{"compound": "Bi₂ZrWO₈", "space_group": "C2", "system": "biaxially strained by -1.2% in the (010) plane", "method": "MACE-MPA-0 (machine-learned potential)", "V/N [A^3/atom]": 13.8}
{"compound": "GeSb₂Se₂Te₂", "space_group": "I4̄m2", "method": "DFT (PBEsol)", "V/N [A^3/atom]": 27.6}
{"compound": "W₃NbSi₈", "space_group": "P2/m", "method": "DFT (PBEsol)", "V/N [A^3/atom]": 13.6}
{"compound": "rutile SnO2", "space_group": "P42/mnm", "experiment": "volume = 11.92 Å³/atom (diffraction)", "method": "DFT-LDA", "V/N [A^3/atom]": 11.9}
{"compound": "Cr₃Mn₃Pt₂", "space_group": "P6̄m2", "method": "MACE-MPA-0 (machine-learned potential)", "V/N [A^3/atom]": 13.2}
{"compound": "MgZn3O4", "space_group": "Amm2", "method": "DFT (PBE)", "V/N [A^3/atom]": 12.3}
{"compound": "ordered Al₀.₆₂₅Ga₀.₃₇₅N", "space_group": "P4̄", "method": "DFT (PBE)", "V/N [A^3/atom]": 11.1}
{"compound": "LiBiCl₆", "space_group": "R3̄", "system": "-1% axial strain in the [0001] direction", "method": "DFT (PBEsol)", "V/N [A^3/atom]": 24.3}